orthorhombic palladium disulfide by revPBE+D3 => volume 17.0 Å³/atom; vs measured: volume = 18.99 Å³/atom (diffraction)